DFT results

HfNb3C4 (Pm-3m) was studied in DFT-PBEsol, where its bulk modulus K equals 304 GPa.
Within MACE-MPA-0 (machine-learned potential), A15 V3Sb is found to have a volume of 15.1 A^3/atom. In the lab, it shows a volume of 15.07 Å³/atom (diffraction).
Within DFT (LDA), BaCu2BP (I4mm, #107) is found to have a DOS near EF (about ±0.2 eV) of 0.423 states/eV per atom.
SrBi2ZrO6 (R3, #146) (pressurized to 8 GPa) was studied in r2SCAN+D3(BJ)-ATM, where its εs equals 29.6.
Within DFT (LDA), NaLiIn2Te4 (I-4) is found to have an electron effective mass of 0.19 m_0.
WCuAl4 (P4/mmm, #123) was studied in DFT-r2SCAN, where its ρ(300 K) equals 22.1 μΩ cm.
Within DFT-r2SCAN, ZrTiSb (P4/nmm, #129) is found to have a ρ of 7.030 g/cc, an average distance from each atom to its closest neighbor of 2.848 Å, a lattice parameter along the a axis of 3.951 Å, a unit-cell parameter c of 7.894 Å and an average of the 5 shortest interatomic distances from the Zr site of 2.940 Å.
Within DFT-r2SCAN, Cs4AuCuAs2 (C2/m, #12) is found to have a lowest q = 0 optical phonon frequency ν_opt (minus sign if imaginary) of 34.07 1/cm.